formula  symmetry  theory  remark  result  experimental value
CsCl-type thallium bromide  -  LAK  -  atomic volume 34.2 Å3/atom  volume = 31.52 Å³/atom (diffraction)
rhombohedral RbTbSe2  R-3m, rhombohedral  r2SCANh  -  atomic volume 30.8 Å3/atom  volume = 30.37 Å³/atom (153 K, diffraction)
wurtzite copper hydride  -  HSEsol  -  atomic volume 7.8 Å3/atom  volume = 8.36 Å³/atom (diffraction)
calcite calcium carbonate  -  rVV10  -  a-axis lattice constant 5.036 Å; c 16.894 Å  a = 4.99, c = 17 Å (calcite)
cubic GdIn3  Pm-3m, cubic  HSEsol  in its own antiferromagnetic order  magnetization M 0.00 μB per atom  -
beta-Ge3N4  P63/m  DFT-r2SCAN  -  computed electronic band gap 2.55 eV  -
tetragonal C12A7  I-4, tetragonal  B3LYP  -  top Γ-point phonon frequency ν_max with the long-range dipole-dipole (LO-TO) correction 921 1/cm  -
rock-salt europium sulfide  Fm-3m, cubic  revPBE+D3  without LO-TO splitting  ω_max(Γ) 220 1/cm  zone-centre TO phonon = 186.5 cm⁻¹ (cubic, 2 K, IR measurement)